Simulation summary

According to HSE06, the (110) surface of Tl4ZrTe4 in C2/m (8.1 Å film) has a computed band gap of 1.5 eV. According to MS2, the neutral point defect Sn$_{\mathrm{Ir}}$ (site 2 of 3) in rhombohedral Sn$_{2}$Ir$_{3}$Sc$_{2}$ in R3m, rhombohedral (28-atom supercell, referenced to the pure elements) (remark: doubtful: it includes the strain energy of another functional's geometry) has a defect formation energy of 2.3 eV. According to SevenNet-l3i5 (machine-learned potential), the (101) surface of Rh2NiAl3 in P4/mmm (11.2 Å film) has a surface formation energy of 2.0 J m⁻². At the HSEsol level, a nanosheet of gray As in R$\bar{3}$m, rhombohedral (layer count 3) shows a computed band gap of 0.0 eV. Experiment gives bulk As (Cmce) a band gap of 0.29 eV (quoted from a scanning tunnelling study). At the r2SCAN+D3(BJ)-ATM level, hexagonal PdIrMg$_{4}$Ge$_{2}$ in P$\bar{6}$m2, hexagonal shows an enthalpy of formation of -0.5 eV/atom. According to optB86b-vdW, a (110)-oriented cubic ZnIr$_{2}$Hf surface in Fm$\bar{3}$m, cubic (t$_{film}$ = 11.0 Å) has a WF of 4.8 eV. At the PET-OMat-S (machine-learned potential) level, tetragonal Co$_{5}$NbSc$_{4}$ in P4/mmm, tetragonal (remark: without LO-TO splitting) shows a maximum zone-center phonon frequency (no LO-TO splitting) of 299 cm⁻¹. According to r2SCAN, the (100) surface of YRhBi2 in P4/nmm (11.3 Å film) has a WF of 4.0 eV. At the r2SCAN level, Cl substituting for Se in Sc5SeS4 in R-3m (1 in 4) shows a substitution energy E$_{sub}$ of 0.8 eV. At the HSEsol level, trigonal Ta$_{7}$ZrC$_{4}$ in P3m1, trigonal (remark: doubtful) shows an alloy formation enthalpy from the P$\bar{3}$m1 parent compounds Zr$_{2}$C and Ta$_{2}$C of 14.33 meV atom⁻¹. At the PBEsol level, a (110)-oriented cubic In$_{2}$Ir surface in Fm$\bar{3}$m, cubic (t$_{film}$ = 8.9 Å) shows a surface formation energy of 1.1 J m⁻². According to HSE06, the point defect Sn$_{\mathrm{Zn}}$ in hexagonal Zn$_{3}$Mg$_{5}$ in P6$_{3}$/mcm, hexagonal (1 out of 12) has a substitution energy E$_{sub}$ of 0.0 eV.